Computed values

Crystal  Space group  Case  Functional  Result  experiment
rock-salt YTe  Fm-3m  -  r²SCAN  magnetization M 0.00 μB/atom  -
GdGa3  P63/mmc  -  r²SCAN  bulk modulus B_0 76 GPa  -
La₂MgRu₃  #194  no spin  r²SCAN  mean atomic volume 19.8 Å3/atom  -
ZrRh2Be  Fm-3m  element: Be  PBEsol, harmonic  one-dimensional root mean square displacement of beryllium atoms at 298 K (PBEsol) 0.105 angstrom  -
KNb₂F₆  #9  -  r²SCAN  max. atomic moment 0.73 μ_B  -
Li₃Ni₂O₅  #12  -  r²SCAN  max. atomic moment 0.82 μ_B; net magnetization 0.00 T; energetic preference for ferromagnetism over the lowest-lying alternative ordering -1 meV per magnetic atom  -
oxovanadium(V) phosphate  #2  -  r2SCAN+rVV10  energy relative to the most stable decomposition products 21 meV/atom  -
CsHg₂GaS₄  #121  -  HSE  theoretical band gap 0.39 eV  -
Ti5Sb3  P63/mcm  -  GGA-PBEsol  mean atomic volume 18.4 Å3/atom  Ti5Sb3 (Pnma): volume = 19.00 Å³/atom (diffraction)
Cs₂PdBr₅  #139  -  HSEsol  theoretical E_g^dir 0.85 eV; density ρ 4.35 g/cm3; energy relative to the most stable decomposition products 3 meV/atom  -
BiTeBrO₂(TeO₃)  #8  -  r2SCAN+rVV10  mean atomic volume 18.4 Å3/atom  -
LaMgRh  #189  -  GGA-PBE  density ρ 6.43 g/cm3; energy relative to the most stable decomposition products 9 meV/atom; cohesive energy of the solid 4.41 eV atom⁻¹; D(E_F) 0.60 per eV per atom  -
RbLaHf₂O₆  #123  -  HSE  theoretical band gap 4.95 eV  -
AgAuI2  P42/m  -  HSE  magnetization M 0.00 μB/atom  -
Cs₂RbSrBr₅  #4  -  r²SCAN  magnetization M 0.00 μB/atom  -
VNi₄As₂  #136  double counting: fixed, kelvin: 600  PBEsol+DMFT at 600 K with a fixed double counting  DMFT magnetic-ion character of the band-edge states (lesser of the two edge values, 0 if there is no gap or a broad band defines it) 0.0 %  -
defect chalcopyrite cadmium gallium telluride  -  -  rev-vdW-DF2  E_f -0.33 eV atom⁻¹  -
Ti₃N  #74  -  r²SCAN  density ρ 4.72 g/cm3; cohesive energy of the solid 5.73 eV atom⁻¹; D(E_F) 0.73 per eV per atom  -
TlMnF₄  #15  -  r2SCAN+U  degree of spin polarisation of a current flowing in the best direction 0.0 %; largest altermagnetic band splitting 0.00 eV; mean altermagnetic spin-splitting energy ⟨ΔE⟩ 0.000 eV; stabilization energy of the best altermagnetic state over the best non-altermagnetic state -17.9 meV per magnetic atom  -
CeIr₂Si  #141  -  GGA-PBE  density ρ 12.41 g/cm3; energy relative to the most stable decomposition products -45 meV/atom; cohesive energy of the solid 6.88 eV atom⁻¹; D(E_F) 1.01 per eV per atom  -
RbTl₂AlF₆  #71  -  r²SCAN  mean atomic volume 18.0 Å3/atom  -
iron dihydroxide  #164  -  r2SCAN+rVV10  density ρ 3.69 g/cm3; energy relative to the most stable decomposition products 84 meV/atom; cohesive energy of the solid 4.20 eV atom⁻¹  density = 3.4 g/cm³ (hexagonal, 298 K), cohesive energy = 1918.9 kJ/mol, or 3.9776 eV per atom (standard enthalpy of atomisation at 298 K)
FrCsTe  #216  -  HSE  theoretical E_g^dir 2.87 eV  -
Sr₆ThO₈  #65  -  HSE  theoretical band gap 4.98 eV  -
Rb₂LiScF₆  #225  -  GGA-PBE  magnetization M 0.00 μB/atom  -
FePdF₅  #5  -  r2SCAN+U  E_f -2.08 eV atom⁻¹  -
Ba₂PdWO₆  #225  -  GGA-PBE  magnetization M 0.00 μB/atom  -
Cs₂Sn₂IBr₅  #127  -  r2SCAN+rVV10  magnetization M 0.00 μB/atom  -
Cs2Sr(O2)2  I-42d  -  HSE  theoretical band gap 4.26 eV  -
phosphoric anhydride  #31  -  r2SCAN+rVV10  magnetization M 0.00 μB/atom  -
NbOF3  I4  -  r²SCAN  magnetization M 0.00 μB/atom  -
FeRuO₃F₂  #9  -  r²SCAN  max. atomic moment 3.81 μ_B; net magnetization 0.00 T; energetic preference for ferromagnetism over the lowest-lying alternative ordering -130.7 meV per magnetic atom  -